Simulation summary

Formula	Symmetry	Case	Method	V/N [Å3/atom]	observed
VScB4	P6/mmm	-	r2SCAN meta-GGA	8.8	-
Al3GaBAs5	R3m	-	GFN1-xTB (tight binding)	20.4	-
BeCuAgGeTe4	I-4	-	MACE-MPA-0 (machine-learned potential)	28.0	-
Ag2Au7Cu	C2	-	BEEF-vdW	18.0	-
PbSnZn2Sb4	I-4	-	r2SCAN meta-GGA	32.3	-
GaPd2Pt	Fmmm	-	PET-MAD-S 1.6 (machine-learned potential)	14.9	-
NbTaC2	P-6m2	-	HSE06 hybrid DFT	12.9	-
MoAlO4	Cmmm	-	HSE06 hybrid DFT	9.7	-
AlAuZr	P63/mmc	ε_[11-20] = +3%, uniaxial	HSEsol	18.1	-
RuCr4	I4/m	-	DFT (PBEsol)	11.7	-
TlAgSe2	R-3m	+1.2% (11-20) biaxial strain	PET-MAD-S 1.6 (machine-learned potential)	23.6	unstrained TlAgSe2 (P-31m): volume = 28.01 Å³/atom (diffraction)
PbGa2MgN4	I-42m	-	DFT (PBEsol)	13.1	-
GaPtNb	F-43m	ε_[001] = +2%, uniaxial	MS-PBEl	18.2	-
Si7C	P-4m2	+1% (001) biaxial strain	DFT (PBEsol)	17.4	-
Mg2KRbSb2	P4mm	-	r2SCAN+D3(BJ)	32.3	-
WO3	Pm-3m	+2.4% biaxial strain in the (111) plane	SevenNet-l3i5 (machine-learned potential)	14.7	unstrained WO3 (P21/c): volume = 13.24 Å³/atom (diffraction)
Zr2N	P-31m	-	SevenNet-0 (machine-learned potential)	16.2	-
ZnS (zinc sulphide)	P3m1	-1% (10-10) biaxial strain	PET-OMAD-S+D3(BJ) (machine-learned potential)	18.5	unstrained ZnS (10-layer polytype, P63mc): volume = 19.76 Å³/atom (diffraction)
AlZn2PdBa	Imm2	under 2 GPa	rev-vdW-DF2	21.5	-
Hg2SnGeAsP3	P1	-	HSE06 hybrid DFT	24.5	-
Ir3Ca2Si	R-3m	-	DFT-LDA	16.5	-
Al2IrNb	P4/mmm	-	r2SCAN-L	15.1	-
VNbF6	I4/mmm	-	BLYP	16.9	-
CuRuMo2	Fm-3m	-	r2SCAN+rVV10	14.2	-